We ran optB88-vdW on Pt2 Se8 Sn1 Ti1 in Cm (remark: doubtful: it includes the strain energy of another functional's geometry) and found that its enthalpy of formation is -0.48 eV atom⁻¹.
We ran r²SCAN on IrRh2S8 in P-1 and found that its enthalpy of formation is -0.49 eV atom⁻¹.
When Co1 Ni2 Pt1 in I-4m2 is calculated with HSE (remark: doubtful: it includes the strain energy of another functional's geometry), the enthalpy of formation is -0.28 eV atom⁻¹.
When Pd2 Si1 in Fm-3m is calculated with PET-OMat-S (machine-learned potential), the enthalpy of formation is -0.64 eV atom⁻¹. Experimentally, Pd2 Si1 (P-62m) has a formation enthalpy of -240 kJ/mol (298 K).
When CdSe in Pmmn is calculated with MACE-MPA-0 (machine-learned potential), the enthalpy of formation is -0.57 eV atom⁻¹. Measurements on CdSe (P63mc) find a formation enthalpy of -144 kJ/mol (at 298 K, from vapour pressures and emf measurements).
We ran SCAN+rVV10 on ordered Sr₀.₂₅Ca₀.₇₅HfSb₂ in R-3m (remark: doubtful: it includes the strain energy of another functional's geometry) and found that its enthalpy of formation is -0.78 eV atom⁻¹.
We ran r²SCAN on ordered CoNiGe₁.₅Si₂.₅ in Cm and found that its enthalpy of formation is -0.25 eV atom⁻¹.
We ran HSE on Al1 As2 B4 P3 in Imm2 (remark: doubtful: it includes the strain energy of another functional's geometry) and found that its enthalpy of formation is -0.27 eV atom⁻¹.
We ran SCAN+rVV10 on ordered TaSe₀.₇₅S₁.₂₅ in Cm and found that its enthalpy of formation is -1.03 eV atom⁻¹.
When C1 Ge4 Sn3 in P3m1 is calculated with GGA-PBEsol, the enthalpy of formation is 0.37 eV atom⁻¹.
When ordered Zr₀.₅Ti₀.₅SeTe in Pm is calculated with HSE06+D3(BJ) (remark: doubtful: it includes the strain energy of another functional's geometry), the enthalpy of formation is -1.12 eV atom⁻¹.
When ordered Cd₀.₈Hg₀.₂Se₀.₄Te₀.₆ in R3m is calculated with r²SCAN, the enthalpy of formation is -0.54 eV atom⁻¹.
We ran DFT-LDA on Cs4CaF5 in I4/m (remark: doubtful: it includes the strain energy of another functional's geometry) and found that its enthalpy of formation is -3.09 eV atom⁻¹.
We ran r2SCAN+rVV10 on Hf2ZrNi4Si4 in Immm and found that its enthalpy of formation is -0.92 eV atom⁻¹.
We ran r2SCAN+rVV10 on ordered NbSe₀.₇₅S₁.₂₅ in Cm and found that its enthalpy of formation is -1.15 eV atom⁻¹.
We ran DFT-LDA on ordered Mg₀.₅Hg₀.₅Se in Pna2₁ (remark: doubtful: it includes the strain energy of another functional's geometry) and found that its enthalpy of formation is -0.69 eV atom⁻¹.
We ran GGA-PBEsol on Ca3CoMnO6 in R-3c and found that its enthalpy of formation is -2.36 eV atom⁻¹.
We ran MACE-MPA-0 (machine-learned potential) on W4MnCr7Ge2Si2 in Fmm2 and found that its enthalpy of formation is -0.01 eV atom⁻¹.
When MnFeCo20Ni2 in Amm2 is calculated with GGA-PBEsol (remark: doubtful), the enthalpy of formation is 0.01 eV atom⁻¹.
When PbSnSeTe in Pmm2 is calculated with MS2, the enthalpy of formation is -0.38 eV atom⁻¹.
When ordered Ta₀.₅Nb₁.₅Se₁.₅S₁.₅ in Pm is calculated with BEEF-vdW, the enthalpy of formation is -0.94 eV atom⁻¹.
When an ultrathin sheet of ordered InSe₀.₅S₀.₅ in P6₃mc (1 layer) is calculated with rVV10, the enthalpy of formation is -0.47 eV atom⁻¹.
We ran GGA-PBEsol on ordered Ba₀.₅Sr₀.₅Ca₂P₂ in C2/m (remark: doubtful: it relaxed to a cell whose proportions differ from the given one's by over 8%) and found that its enthalpy of formation is -1.14 eV atom⁻¹.
When ordered Mg₀.₂₅Cd₀.₅Zn₀.₂₅Se in P3m1 is calculated with vdW-DF3-opt1 (remark: doubtful: it includes the strain energy of another functional's geometry), the enthalpy of formation is -0.74 eV atom⁻¹.
When Cu2 Ge1 Mn1 in Cmcm is calculated with SevenNet-0 (machine-learned potential), the enthalpy of formation is 0.01 eV atom⁻¹.
When Ag1 Mg1 Sr6 in I4/mmm is calculated with SOGGA (remark: doubtful: it includes the strain energy of another functional's geometry), the enthalpy of formation is -0.02 eV atom⁻¹.
We ran HSE on Ag1 Mg3 Sr4 in P4/mmm (remark: doubtful: it includes the strain energy of another functional's geometry) and found that its enthalpy of formation is -0.08 eV atom⁻¹.
We ran r2SCAN+D4 on AgAuLiPO4 in I-4 and found that its enthalpy of formation is -1.56 eV atom⁻¹.
When Mg3 S1 Se2 in Immm is calculated with GGA-PBEsol, the enthalpy of formation is -1.33 eV atom⁻¹.
When N3 W1 Y1 in Cmcm is calculated with PET-OMAD-S (machine-learned potential), the enthalpy of formation is -1.11 eV atom⁻¹.
We ran HSE on Cu1 Sr2 in I4/mcm (remark: doubtful: it includes the strain energy of another functional's geometry) and found that its enthalpy of formation is 0.03 eV atom⁻¹.
When C2 Nb4 Sn1 Zn1 in P-6m2 is calculated with PET-MAD-S 1.6 (machine-learned potential), the enthalpy of formation is -0.48 eV atom⁻¹.